SevenNet-l3i5 (machine-learned potential) run on rhombohedral InZnScO4 [R3m, No. 160], +2% (0001) biaxial strain finished: average volume per atom = 13.4 A^3/atom
PBE0@PBE run on orthorhombic Hf2LaKO6 [Amm2, No. 38] finished: theoretical minimum direct band gap = 6.444 eV
GGA-PBEsol run on WMoO6 [P21] finished: VRH shear modulus G = 52.23 GPa, isotropic Young's modulus in the Voigt–Reuss–Hill (VRH) scheme = 114.8 GPa
rSCAN run on trigonal Ge3Si5C4 [P3m1, No. 156] finished: N(E) within ~0.4 eV of EF = 0.196 states/eV per atom
WC run on rhombohedral WHfCSi [R3m, No. 160], uniaxial strain ε = +2% along [1-100] finished: N(E) within ~0.2 eV of EF = 0.339 states/eV per atom, average vF = 3.833 10⁵ m/s
GGA-PBEsol run on monoclinic NiTi3Si4 [Pm, No. 6], +1.5% (001) biaxial strain finished: N(E) within ~0.2 eV of EF = 0.492 states/eV per atom, energy difference ΔE with respect to the unstrained lattice = 2.428 meV atom⁻¹, mean biaxial stress (tension positive) = 1.822 GPa
GGA-PBEsol run on LiCuBr2 [Pmn21], on the lattice of LiCuCl2 (remark: without LO-TO splitting) finished: highest-frequency Γ mode without LO–TO splitting = 333 cm-1
GGA-PBE run on tetragonal Cu2Ni2Ir [I4/mmm, No. 139] (remark: doubtful: it includes the strain energy of another functional's geometry) finished: formation enthalpy = 0.15 eV per atom
GGA-PBEsol run on hexagonal Ni2La2I [P-6m2, No. 187], -2.25% (11-20) biaxial strain finished: average volume per atom = 24.4 A^3/atom
GGA-PBEsol run on rhombohedral AlScN2 [R-3m, No. 166], pressure: 12 GPa finished: mh* (harmonic average over directions) = 0.470 mₑ
GGA-PBEsol run on chalcopyrite ZnGeP2 [I-42d, No. 122] finished: average volume per atom = 19.7 A^3/atom [experiment: volume 20.05 Å³/atom (diffraction)]
DFT-LDA run on CdI2-type HfS2, -1.5% biaxial strain parallel to (0001), zero out-of-plane strain finished: energy difference ΔE with respect to the unstrained lattice = 5.978 meV atom⁻¹, mean biaxial stress (tension positive) = -2.897 GPa
PBE+U run on monoclinic Cu3V4SmO12 [C2/m, No. 12] finished: average volume per atom = 10.3 A^3/atom
MACE-MPA-0 (machine-learned potential) run on Ta2O5 [Pmm2], -1% uniaxial strain along [100] (remark: doubtful) finished: energy difference ΔE with respect to the unstrained lattice = 2.580 meV atom⁻¹, uniaxial stress (+ tensile, − compressive) = -5.910 GPa
GGA-PBEsol run on Cd2SSe [P-6m2], -1.2% biaxial strain in the (0001) plane finished: energy difference ΔE with respect to the unstrained lattice = 2.366 meV atom⁻¹, mean biaxial stress (tension positive) = -1.480 GPa
GGA-PBEsol run on HfN [P63/mmc], +0.5% biaxial strain in the (0001) plane finished: electronic density of states at the Fermi level N(EF) = 0.270 states/eV per atom, energy difference ΔE with respect to the unstrained lattice = 0.962 meV atom⁻¹, mean biaxial stress (tension positive) = 3.202 GPa
GGA-PBEsol run on corundum-type Lu2S3, uniaxial strain ε = +2% along [11-20] (remark: doubtful) finished: average electron effective mass = 0.93 mₑ
GGA-PBEsol run on monoclinic Zr2HfGeO8 [P2/m, No. 10] finished: theoretical minimum direct band gap = 1.837 eV
DFT-LDA run on NiAs-type AlP [P63/mmc], at 2 GPa, started as NiAs type finished: average volume per atom = 15.4 A^3/atom
PBE0@PBE run on CdTeMoO6, two-dimensional structure, +1.5% in-plane uniaxial strain perpendicular to the shortest lattice vector finished: theoretical energy gap = 5.37 eV
GGA-PBE run on TlAlBi2 [P4/mmm] finished: N(E) within ~0.2 eV of EF = 0.557 states/eV per atom
SCAN run on trigonal AlIn5P4As2 [P3m1, No. 156] finished: mh* (harmonic average over directions) = 0.194 mₑ
rVV10 run on trigonal Bi3Al2In [P3m1, No. 156] finished: formation enthalpy = 0.20 eV per atom
GGA-PBEsol run on tetragonal Au3Sn [I4/mmm, No. 139] (remark: without LO-TO splitting) finished: highest-frequency Γ mode without LO–TO splitting = 127 cm-1
MACE-MPA-0+D3(BJ) (machine-learned potential) run on monoclinic SnZnO3 [P2/c, No. 13], -3% (001) biaxial strain finished: average volume per atom = 10.9 A^3/atom
HSE06@PBE run on cubic PbSiO3 [Pm-3m, No. 221] finished: theoretical energy gap = 2.45 eV
r2SCAN meta-GGA run on tetragonal PtRu [P4/mmm, No. 123] finished: theoretical energy gap = 0.00 eV
TPSS run on orthorhombic NiFeMn [Imm2, No. 44], +2.4% (001) biaxial strain (remark: doubtful: the average over energy may be far from the value at the Fermi level itself, and can even change the other way) finished: N(E) within ~0.2 eV of EF = 1.485 states/eV per atom
SCAN run on NaCl-type TbAs, -2.25% (001) biaxial strain (remark: doubtful: it includes the strain energy of another functional's geometry) finished: energy difference ΔE with respect to the unstrained lattice = 34.20 meV atom⁻¹
r2SCAN meta-GGA run on monoclinic Ni2WTiSi4 [P2/m, No. 10] finished: N(E) within ~0.2 eV of EF = 0.427 states/eV per atom
GGA-PBEsol run on tetragonal NaInO [P4/mmm, No. 123], +1% (001) biaxial strain finished: N(E) within ~0.2 eV of EF = 0.219 states/eV per atom, average vF = 5.760 10⁵ m/s, energy difference ΔE with respect to the unstrained lattice = 0.764 meV atom⁻¹, mean biaxial stress (tension positive) = 0.875 GPa
r2SCAN meta-GGA run on orthorhombic NiNa2O2 [Immm, No. 71], uniaxial strain ε = +1% along [100] finished: energy difference ΔE with respect to the unstrained lattice = 0.928 meV atom⁻¹, uniaxial stress (+ tensile, − compressive) = 2.439 GPa